Calculations on tetragonal Br₂PSbSr₄ (space group I-4m2, tetragonal) (at 2 GPa) with MACE-MPA-0 (machine-learned potential) yield a V/N of 32.6 Å^3/atom.
With PET-OMAD-S (machine-learned potential), we obtain for TaNb2AlB8 (space group P6/mmm) a V/N of 9.0 Å^3/atom.
With r²SCAN, we obtain for tetragonal Au₂BLaZn₂ (space group P4/mmm, tetragonal) a V/N of 18.2 Å^3/atom.
With GGA-PBEsol, we obtain for bismite (Bi₂O₃) (+1.6% biaxial strain in the (001) plane) a V/N of 16.6 Å^3/atom. Experiment gives unstrained Bi2O3 (P21/c) a volume of 16.47 Å³/atom (diffraction).
With WC, we obtain for rhombohedral CrMo₃Zr₂ (space group R-3m, rhombohedral) a V/N of 17.2 Å^3/atom.
Calculations on trigonal BrI₅P₃Rh₃ (space group P31m, trigonal) with r²SCAN+D3(BJ) yield a V/N of 25.2 Å^3/atom.
With r²SCAN, we obtain for orthorhombic AlGa₂La₃Y₃Zn₃ (space group Imm2, orthorhombic) a V/N of 25.0 Å^3/atom.
With HSE, we obtain for orthorhombic Cu₃Rh₆Si₂Sn (space group Immm, orthorhombic) a V/N of 13.1 Å^3/atom.
With HSE03, we obtain for tetragonal NiRh₄ (space group I4/m, tetragonal) (at 2.5 GPa) a V/N of 12.9 Å^3/atom.
With WC, we obtain for tetragonal As₂Ge₂TiZr (space group P4mm, tetragonal) a V/N of 17.4 Å^3/atom.
Calculations on Ti5In3 (space group Cmmm) with HSE12s yield a V/N of 18.5 Å^3/atom.
With r²SCAN, we obtain for LaHf2In3 (space group P4/mmm) a V/N of 24.5 Å^3/atom.